Calculated properties

According to r2SCAN+rVV10, Cl4Te3Zr2 (P1, #1) has a heat of formation of -1.47 eV per atom.

Measurements on BiFO (P4/nmm) find a volume of 14.66 Å³/atom (diffraction). According to DFT (PBE), BiFO (Imm2, #44) has a cell volume per atom of 16.4 Å³/atom.

At the r2SCAN+U level, BaCo2O4 (C2/m, #12) shows a theoretical min. direct gap of 1.39 eV.

At the r2SCAN+rVV10 level, IOsY (P-3m1, #164) shows a D_calc of 7.74 g/cm3, an energy above the lowest-energy combination of other phases of 15 meV per atom, a cohesive energy of the solid of 5.70 eV per atom and a DOS at EF of 0.40 per eV per atom.

At the r2SCAN meta-GGA level, I2K3O2Sc (P-1, #2) shows a cell volume per atom of 31.1 Å³/atom.

At the HSE06 hybrid DFT level, CsCr3TeO8 (C2/m) shows a decrease in HSE06 Eg on switching to the FM configuration of 0.83 eV and an Eg (HSE06, FM) of 2.11 eV.

At the r2SCAN+rVV10 level, FeNbTe2 (P21/c) (remark: the magnetic order is undecided) shows a maximum atomic magnetic moment μ_max of 2.52 μB, a magnetisation μ0M of 0.24 T, a spin polarization ratio at the Fermi energy (absolute value) of 33 % and an energy change from FM to the most stable non-FM ordering of 1 meV per magnetic atom.

At the r2SCAN meta-GGA level, GaHMn3 (P4mm, #99) (element: H) shows an energy above hull after full H removal of 28 meV per atom.

At the r2SCAN+U level, CrMgMn3O8 (Cm, #8) shows a theoretical min. direct gap of 1.31 eV.

According to r2SCAN meta-GGA, ClFeO (Pmmn, #59) has a total magnetic moment per atom of 0.00 Bohr magnetons per atom.

According to r2SCAN meta-GGA, MnFe2As3 (P63/mmc) has a heat of formation of -0.16 eV per atom.

At the r2SCAN meta-GGA level, CN3Ta4 (P63/mmc, #194) shows a heat of formation of -1.14 eV per atom.

According to r2SCAN+U, Sr2FeRuO6 (C2/m) has a D_calc of 5.89 g/cm3 and an energy above the lowest-energy combination of other phases of -60 meV per atom.

According to r2SCAN meta-GGA, Mg2SiN3 (Cmc21) has a D_calc of 2.88 g/cm3, an energy above the lowest-energy combination of other phases of 208 meV per atom, a cohesive energy of the solid of 4.70 eV per atom and a DOS at EF of 0.19 per eV per atom.

According to r2SCAN+rVV10, MoSi2-type Al2Os has a heat of formation of -0.61 eV per atom.

According to r2SCAN+U, CdCoF6Li (C2/c, #15) has a cell volume per atom of 11.9 Å³/atom.

In experiments on SeSn (orthorhombic distorted rock salt), the band gap is 0.9 eV (300 K, indirect). At the HSE06 hybrid DFT level, SeSn (R3m, #160) shows a theoretical VBM–CBM gap of 0.19 eV.

At the r2SCAN meta-GGA level, Na3OsO4(OH)2 (P21/m) shows a D_calc of 4.32 g/cm3, an energy above the lowest-energy combination of other phases of -33 meV per atom and a cohesive energy of the solid of 4.22 eV per atom.

According to r2SCAN meta-GGA, Li2MnOS (Pmma) has a total magnetic moment per atom of 0.00 Bohr magnetons per atom.

At the r2SCAN+rVV10 level, La2TaReN6 (R3) shows a D_calc of 9.37 g/cm3 and a cohesive energy of the solid of 6.63 eV per atom.

At the r2SCAN meta-GGA level, GdCrC2 (P63/mmc) shows a maximum atomic magnetic moment μ_max of 6.99 μB, a magnetisation μ0M of 0.00 T and a spin polarization ratio at the Fermi energy (absolute value) of 0.0 %.

According to r2SCAN meta-GGA, PPt5Sc (P4/mmm, #123) has a heat of formation of -0.92 eV per atom.

According to r2SCAN+U, CsCr2F6 (C2/m) (element: Li) has an average binding energy Eb of Li in the voids of the host lattice of 1.37 eV per atom, an average Li intercalation voltage of 1.37 V, a ΔV/V0 on Li insertion of 13.5 % and an energy above the convex hull of competing phases when fully loaded with lithium of 93 meV per atom.

At the r2SCAN meta-GGA level, AgNa2Pb (Cmcm, #63) shows a total magnetic moment per atom of 0.00 Bohr magnetons per atom.